formula & symmetry & case & theory & remark & result & observed \\
\hline
ZrVN$_{2}$ & P4/mmm & - & SevenNet-0 (machine-learned potential) & - & single-crystal elastic constant C44 44.24 GPa; isotropic Poisson ratio (VRH) 0.392; longitudinal sound speed in the polycrystalline material 7.851 km s⁻¹; transverse acoustic velocity v$_{T}$ in polycrystalline form 3.307 km s⁻¹; Debye temperature Θ$_{D}$ from the average sound velocity 503.5 K & - \\
ordered Mg$_{0.5}$Zn$_{0.5}$Cl$_{2}$ & C2/m & +1.6% biaxial strain parallel to (100), zero out-of-plane strain & MACE-MPA-0+D3(BJ) (machine-learned potential) & - & lowest optical phonon frequency at Γ (imaginary shown as negative) 85.35 1/cm & - \\
NbP & P$\bar{6}$m2 & -2.25% (10$\bar{1}$0) biaxial strain & LDA & - & cell volume per atom 15.0 Å^3/atom & - \\
NaBiHf$_{2}$O$_{6}$ & P4mm & - & r2SCAN & - & cell volume per atom 13.9 Å^3/atom & - \\
Nb$_{3}$CN & R3m & - & PET-OMAD-S (machine-learned potential) & - & lowest optical phonon frequency at Γ (imaginary shown as negative) 82.54 1/cm & - \\
MnP$_{2}$F$_{12}$ & I$\bar{4}$2d & - & PBE+U & - & formation energy -2.93 eV atom⁻¹ & - \\
Pb$_{2}$HfTiO$_{6}$ & R3m & - & PBE & - & calculated energy band gap 2.61 eV & - \\
Rb$_{2}$PdCl$_{4}$ & P4/mmm & - & MACE-MPA-0 (machine-learned potential) & - & lowest optical phonon frequency at Γ (imaginary shown as negative) 57.57 1/cm & - \\
BaFe$_{2}$HfO$_{6}$ & R3 & - & PBEsol & doubtful & direction-averaged hole mass m$_{h}$ (harmonic mean) 2.070 m_0 & - \\
VAsO5 & Pmn21 & -2.25% biaxial strain in the (001) plane, other dimensions held & PBE+D3(BJ) & - & strain-induced change in total energy 6.146 meV atom⁻¹; average in-plane stress (tensile positive) -3.025 GPa & - \\
BaTiO$_{3}$ & Amm2 & - & MACE-MPA-0 (machine-learned potential) & - & formation energy -3.23 eV atom⁻¹ & BaTiO3 (P4mm): formation enthalpy = -1659.8 kJ/mol (298 K) \\
beta-Y$_{2}$Si$_{2}$O$_{7}$ & - & +1.5% (001) biaxial strain & PBEsol & - & cell volume per atom 13.1 Å^3/atom & unstrained Y2Si2O7 (C2/m): volume = 12.92 Å³/atom (280 K, diffraction) \\
WSe$_{2}$ & - & freestanding sheet, under an in-plane biaxial strain of -1% & PBE & - & ionisation energy 5.04 eV & - \\
ZrPtS2Se2 & - & sheet, +4.5% uniaxial strain along a shortest lattice vector, other dimensions held & WC & doubtful & ionisation energy 5.96 eV & - \\
IrCo$_{3}$GeSi$_{3}$ & R3 & - & PBEsol & doubtful & modulus of rigidity (Hill average) 99.12 GPa; polycrystalline Young's modulus (Hill) 260.6 GPa; single-crystal elastic constant C11 358.6 GPa; single-crystal elastic constant C12 167.6 GPa; single-crystal elastic constant C13 164.6 GPa; single-crystal elastic constant C33 402.5 GPa & - \\
GeTiO$_{2}$Te & I4mm & - & PBEsol & - & formation energy -1.58 eV atom⁻¹ & - \\